Task: estimate the r2SCAN+U result for Ni₃Mn₄ThO₁₂ (space group Im3̄).
Answer: net spin moment 0.4 μ_B/atom

Q: What does r2SCAN+U give for CoMn2OsO6 (space group P21/c)?
A: The average volume per atom is 11 Å^3/atom.

Q: What does r2SCAN meta-GGA give for MnSbO2Cl (space group P21/c)?
A: The average volume per atom is 17 Å^3/atom.

Q: What does HSE06 hybrid DFT give for příbramite (CuSbSe₂) (space group Pnma)?
A: The calculated lowest direct bandgap is 1.07 eV.

Q: What does r2SCAN+U give for V₂O₅ (space group Fdd2)?
A: The calculated lowest direct bandgap is 3.11 eV.
Measurements on V2O5 (Pmmn) find a smallest direct gap of 2.3 eV (powder, diffuse reflectance).

Q: What does r2SCAN meta-GGA give for CaLu₂O₄ (space group Cmcm)?
A: The mass per unit volume is 8.08 g/cm3, the energy above the convex hull of competing phases is 44 meV/atom and the cohesive energy per atom is 6.79 eV/atom.
In the lab, CaLu2O4 (CaFe2O4 type, Pnma) shows a density of 8.09 g/cm³ (single crystal, X-ray diffraction).

Q: What does r2SCAN meta-GGA give for BaMg₂Si₂ (space group I4/mmm)?
A: The mass per unit volume is 3.37 g/cm3, the energy above the convex hull of competing phases is -9 meV/atom, the cohesive energy per atom is 3.36 eV/atom and the DOS at the Fermi level is 0.15 per eV per atom.

Q: What does G0W0@r2SCAN give for Li₅AgS₃ (space group Imm2)?
A: The calculated minimum direct gap minus fundamental gap from G0W0, excluding exciton binding is 0.00 eV.

Q: What does r2SCAN meta-GGA give for CuF₂ (space group Pna2₁)?
A: The formation energy from the elements is -1.8 eV/atom.
Experimentally, CuF2 (P21/c) has a formation enthalpy of -539 kJ/mol, or -1.86 eV/atom (298 K).

Task: estimate the r2SCAN meta-GGA result for FeSn₂ (space group I4/mcm).
Answer: formation energy from the elements 0.1 eV/atom

Task: estimate the G0W0 with the Bethe-Salpeter equation (from r2SCAN) result for α-B2O3 (space group P3121) (remark: estimated for the indirect exciton, with the direct one at 8.39 eV).
Answer: calculated optical gap E_opt from G_0W_0 plus the Bethe-Salpeter equation 8.13 eV
Experimentally, B2O3 (P3121) has a band gap of 9.0 eV (α, hexagonal).

Task: estimate the r2SCAN+rVV10 result for MnNi₂P₂ (space group P4̄m2).
Answer: largest atomic magnetic moment 3.35 μB, saturation magnetic polarisation Js 0.38 T, abs(P(EF)) 30 % and magnetic energy difference ΔE = E_other − EFM (lowest-energy other order) 65.5 meV per magnetic atom

Task: estimate the r2SCAN+rVV10 result for KRh₃Te₃ (space group Immm).
Answer: average volume per atom 26 Å^3/atom

Task: estimate the r2SCAN meta-GGA result for Sc2NiSi2 (space group C2/m).
Answer: average volume per atom 16 Å^3/atom

Q: What does DFT (PBE) give for SrNd₂Te₄ (space group I4̄2d)?
A: The average volume per atom is 32 Å^3/atom.

Q: What does DFT (PBE) give for Gd₂O₃ (space group R3̄c)?
A: The mass per unit volume is 7.74 g/cm3, the energy above the convex hull of competing phases is 52 meV/atom and the cohesive energy per atom is 6.76 eV/atom.
In the lab, Gd2O3 (Ia-3) shows a density of 7.407 g/cm³ (291 K, pycnometry).

Q: What does HSE06 hybrid DFT give for K2FeF4 (space group I4/mmm)?
A: The formation energy from the elements is -2.8 eV/atom.

Task: estimate the r2SCAN meta-GGA result for LiThON (space group R3̄m).
Answer: average volume per atom 14 Å^3/atom

Task: estimate the r2SCAN+U result for LiFe₂F₆ (space group P2).
Answer: net spin moment 0.6 μ_B/atom

Task: estimate the DFT (PBE) result for orthorhombic ZnSiN₂.
Answer: net spin moment 0.0 μ_B/atom

Q: What does r2SCAN+rVV10 give for TaTcO₄Cl₄ (space group Cmm2)?
A: The formation energy from the elements is -1.6 eV/atom.

Task: estimate the r2SCAN meta-GGA result for spinel Ni₃O₄.
Answer: mass per unit volume 5.98 g/cm3, cohesive energy per atom 4.74 eV/atom and DOS at the Fermi level 0.448 per eV per atom

Q: What does r2SCAN+U give for Fe₃O₄ (space group P2₁/m)?
A: The average volume per atom is 11 Å^3/atom.
Measurements on Fe3O4 (Fd-3m) find a volume of 10.60 Å³/atom (298 K, diffraction).

Q: What does the RPA on formation and cohesion (on PBEsol's orbitals) give for BaAl₄ (space group I4/mmm)?
A: The RPA energy of formation ΔEf is -0.32 eV/atom and the cohesive energy in the random-phase approximation is 3.23 eV/atom.
As measured, it has a formation enthalpy of -28 kcal/mol (298 K).

Q: What does r2SCAN meta-GGA give for Na₂NiCoO₄ (space group P2/c)?
A: The average volume per atom is 10 Å^3/atom.

Task: estimate the r2SCAN, harmonic result for TlAuS₂ (space group P4/mbm) (element: Tl).
Answer: r2SCAN wavenumber of the lowest Γ-point optical phonon (negative when imaginary) -18 cm-1, r2SCAN maximum zone-center phonon frequency without the nonanalytic correction 329 cm-1, r2SCAN minimum phonon frequency ω_min over cell-doubling modes (< 0 if imaginary) -14 cm-1, largest imaginary phonon frequency (r2SCAN, given as negative, 0 if none) -18 cm-1 and highest phonon frequency calculated with r2SCAN 333 cm-1

Q: What does r2SCAN+rVV10 give for InP (space group P4₂/mnm)?
A: The formation energy from the elements is -0.3 eV/atom.
In the lab, InP (F-43m) shows a formation enthalpy of -22 kcal/mol.

Q: What does r2SCAN meta-GGA give for LaCo₂Ge₂ (space group I4/mmm)?
A: The largest atomic magnetic moment is 1.14 μB, the saturation magnetic polarisation Js is 0.00 T, the abs(P(EF)) is 0.0 % and the magnetic energy difference ΔE = E_other − EFM (lowest-energy other order) is -26 meV per magnetic atom.

Task: estimate the r2SCAN+rVV10 result for Rb₂CdAu₄Te₄ (space group C222).
Answer: calculated lowest direct bandgap 1.84 eV

Task: estimate the RPBE against the same mixture result for Hf₉S (space group P6̄m2) (compare: mixture).
Answer: ΔE_RPBE vs. competing-phase mixture 23 meV/atom

Q: What does RPBE give for Ti₂ZnN (space group P6₃/mmc) (compare: structure)?
A: The V0 (RPBE) is 13.57 Å^3/atom and the E_form (GGA-RPBE) is -0.935 eV/atom.

Q: What does r2SCAN+rVV10 give for Mn₇Bi₈ (space group P3̄m1)?
A: The net spin moment is 1.7 μ_B/atom.